First-principles data

* C$_{16}$H$_{10}$ZnN$_4$O$_2$ (P-1, #2): N12 hole mass (harmonic mean over directions) 2.876 m_e
* sodium gallium phosphide NaGaP (C2/m, #12): TM hole mass (harmonic mean over directions) 0.601 m_e
* sodium silver hafnium telluride NaAg$_3$HfTe$_4$ (P-43m, #215), +0.8% uniaxial strain parallel to [001]: DFT (LDA) hole mass (harmonic mean over directions) 0.521 m_e
* scandium gold oxide ScAu$_3$O$_6$ (P-1, #2): SCAN+rVV10 hole mass (harmonic mean over directions) 2.187 m_e
* C$_8$H$_{18}$N$_2$S$_4$ (C2/m, #12): r2SCAN+D3(BJ)-ATM hole mass (harmonic mean over directions) 2.740 m_e
* magnesium molybdenum nitride MgMoN$_2$ (P6$_3$/mmc, #194), uniaxial [11-20] strain of +1%, laterally clamped: DFT-PBEsol hole mass (harmonic mean over directions) 0.408 m_e, energy relative to the unstrained cell 1.436 meV/atom, uniaxial stress, positive in tension 5.436 GPa
* HfSnPtS6 (P3m1): rev-vdW-DF2 hole mass (harmonic mean over directions) 1.212 m_e
* MgSc$_2$GeO$_6$ (P-6m2, #187): DFT-PBEsol hole mass (harmonic mean over directions) 1.230 m_e
* OsP$_4$ (osmium tetraphosphide) (C222$_1$, #20): DFT-PBEsol hole mass (harmonic mean over directions) 0.338 m_e, shear modulus (Hill average) 117.2 GPa, Young's modulus (Hill average) 287.4 GPa, Poisson's ratio (Hill average) 0.226, longitudinal speed of sound in a polycrystal 6.994 km/s
* orthorhombic lanthanum orthotantalate, +1.5% uniaxial strain parallel to [100]: DFT-PBEsol (remark: doubtful) hole mass (harmonic mean over directions) 2.335 m_e
* C$_5$H$_4$F$_2$OS$_2$ (C2/c, #15), biaxially strained by +1.5% in the (100) plane, cell otherwise fixed: r2SCAN+rVV10 (remark: doubtful) hole mass (harmonic mean over directions) 3.627 m_e
* magnesium mercury selenide MgHgSe$_2$ (R3m, #160): r2SCAN-L hole mass (harmonic mean over directions) 0.197 m_e
* ZnGa$_2$S$_4$ (zinc gallium sulfide) (P-3m1, #164), P = 4 GPa: rev-vdW-DF2 hole mass (harmonic mean over directions) 0.541 m_e
* AgAlO2 (P63/mmc), +1.2% shear strain between [11-20] and [1-100]: DFT-PBEsol (remark: doubtful: two programs disagree under PBEsol) hole mass (harmonic mean over directions) 2.762 m_e
* potassium beryllium arsenide KBe$_4$As$_3$ (P4/mmm, #123): r2SCAN+SOC hole mass (harmonic mean over directions) 0.270 m_e
* GaBr$_2$ (digallium tetrabromide) (Cm, #8), constrained to the GaI$_2$ lattice: rev-vdW-DF2 (remark: doubtful: two programs disagree under rev-vdW-DF2) hole mass (harmonic mean over directions) 2.240 m_e
* BSe (R-3m): rev-vdW-DF2 hole mass (harmonic mean over directions) 0.543 m_e
* NaIn$_3$As$_2$Se$_2$ (P-4m2, #115): DFT-PBEsol (remark: doubtful: the gap is so narrow that the bands may be inverted) hole mass (harmonic mean over directions) 0.095 m_e
* GeTiO$_3$ (P4mm, #99), P = 8 GPa: AM05 hole mass (harmonic mean over directions) 0.538 m_e
* lead cadmium selenide Pb$_5$CdSe$_6$ (C2/m, #12): DFT-r2SCAN hole mass (harmonic mean over directions) 0.471 m_e
* wurtzite indium monophosphide, strained +0.75% in shear between [0001] and [1-100]: DFT-r2SCAN hole mass (harmonic mean over directions) 0.206 m_e, energy relative to the unstrained cell 0.129 meV/atom, shear stress 0.213 GPa; vs experimental value: InP (P63mc): hole mass 0.25 m_e (nanostructure, in the basal plane, magneto-photoluminescence up to 29 T)
* C$_{14}$H$_{18}$Br$_2$N$_2$Pd (P-1, #2), P = 4 GPa: HSE06+D3(BJ) (remark: doubtful) hole mass (harmonic mean over directions) 3.674 m_e
* Sb$_2$SeO$_6$ (Ccce, #68): TASK hole mass (harmonic mean over directions) 1.347 m_e, median energy of the optical transitions 7.240 eV
* bismuth yttrium indium oxide Bi$_2$YInO$_6$ (Pc, #7), biaxial ε$_∥$ = +1.2%, (001) plane: DFT-r2SCAN (remark: doubtful) hole mass (harmonic mean over directions) 2.006 m_e
* Mg$_7$S$_2$Se$_2$Te$_3$ (R3m, #160): DFT-r2SCAN hole mass (harmonic mean over directions) 0.555 m_e
* ZrGeO$_4$ (zirconium orthogermanate) (I-4m2, #119): OFR2 (remark: doubtful) hole mass (harmonic mean over directions) 5.099 m_e
* keatite (silicon(IV) oxide), -4.5% uniaxial strain parallel to [110]: DFT-PBEsol (remark: doubtful) hole mass (harmonic mean over directions) 2.666 m_e
* cesium beryllium arsenide CsBe$_4$As$_3$ (P4/mmm, #123): DFT-r2SCAN hole mass (harmonic mean over directions) 0.282 m_e
* wurtzite-stannite CZGeS: DFT-PBEsol hole mass (harmonic mean over directions) 0.342 m_e
* BiSeI (bismuth selenide iodide) (P2$_1$/m, #11), biaxial ε$_∥$ = +0.5%, (100) plane: LAK hole mass (harmonic mean over directions) 3.311 m_e
* C$_8$H$_6$N$_2$O$_2$S$_4$ (P-1, #2): r2SCAN+D3(BJ)-ATM hole mass (harmonic mean over directions) 0.842 m_e
* calcium magnesium arsenide CaMg$_5$As$_4$ (P-3m1, #164), biaxial ε$_∥$ = +2%, (0001) plane: mBJ hole mass (harmonic mean over directions) 0.296 m_e